First-principles data

Task: estimate the LDA result for SnZnO2 (space group P4/nmm).
Answer: volume per atom 14.2 Å^3/atom

Task: estimate the SevenNet-l3i5 (machine-learned potential) result for Tl3AsO3 (space group R3m).
Answer: volume per atom 22.6 Å^3/atom

Q: What does SevenNet-0 (machine-learned potential) give for PdPtNi2 (space group P2/m)?
A: The volume per atom is 13.5 Å^3/atom.

Task: estimate the PET-OMAD-S (machine-learned potential) result for Mg4As2O9 (space group P-3c1) (-1.2% (0001) biaxial strain).
Answer: volume per atom 9.8 Å^3/atom

Q: What does PET-MAD-S 1.6 (machine-learned potential) give for B4 magnesium selenide?
A: The volume per atom is 26.4 Å^3/atom.

Task: estimate the rigid-ion Morse (force field) result for Zn2SnO4 (zinc orthostannate) (space group Pbam).
Answer: volume per atom 11.4 Å^3/atom

Task: estimate the PET-MAD-S 1.6 (machine-learned potential) result for PbRe2O6 (space group R-3m).
Answer: volume per atom 12.9 Å^3/atom

Task: estimate the Stillinger-Weber (force field) result for Cd5HgS5Se (space group P31m).
Answer: volume per atom 25.3 Å^3/atom

Task: estimate the PET-OMAD-S (machine-learned potential) result for Cd3SeTe2 (space group C2) (+3% (001) biaxial strain).
Answer: volume per atom 29.2 Å^3/atom

Q: What does PBE give for face-centered cubic nickel?
A: The volume per atom is 10.9 Å^3/atom.
In the lab, it shows a volume of 10.94 Å³/atom (293 K, diffraction).

Q: What does rev-vdW-DF2 give for MoReS4 (space group P-6m2) (at 1 GPa)?
A: The volume per atom is 17.3 Å^3/atom.

Q: What does r2SCAN give for HgZnSe2 (space group P63mc) (P3m1 atomic arrangement with 50% mixed pairs)?
A: The volume per atom is 26.0 Å^3/atom.

Task: estimate the PET-OMat-S (machine-learned potential) result for Pt7NiGeSi7 (space group Pm).
Answer: volume per atom 15.1 Å^3/atom

Q: What does CHGNet 0.3.0 (machine-learned potential) give for PtPdSi2 (space group Pmn21)?
A: The volume per atom is 15.3 Å^3/atom.

Task: estimate the PBEsol result for MgLi (space group R-3m).
Answer: volume per atom 20.9 Å^3/atom

Task: estimate the SevenNet-l3i5 (machine-learned potential) result for Fe4Co3Ni (space group Pmm2) (+1% (010) biaxial strain).
Answer: volume per atom 11.3 Å^3/atom

Task: estimate the GFN1-xTB (tight binding) result for In2GaAlN4 (space group P3m1).
Answer: volume per atom 15.0 Å^3/atom

Q: What does r2SCAN+D3(BJ) give for In6Te2Se3S (space group Cm)?
A: The volume per atom is 31.6 Å^3/atom.

Q: What does PBE+D3(BJ) give for Nb3MoS5Se3 (space group Pm)?
A: The volume per atom is 19.2 Å^3/atom.

Task: estimate the PBEsol result for SnPb3 (space group Fm-3m).
Answer: volume per atom 29.3 Å^3/atom

Q: What does PBEsol give for half-Heusler ScNiBi (space group F-43m) (-1.6% (001) biaxial strain)?
A: The volume per atom is 19.1 Å^3/atom.

Q: What does PBE give for GeSc2S4 (space group I-4m2)?
A: The volume per atom is 20.8 Å^3/atom.

Q: What does rigid-ion Morse (force field) give for CoZnO2 (space group Cm) (-2% biaxial strain in the (001) plane)?
A: The volume per atom is 11.6 Å^3/atom.

Task: estimate the Stillinger-Weber (force field) result for Cd2SSe (space group R3m) (-1% (0001) biaxial strain).
Answer: volume per atom 25.8 Å^3/atom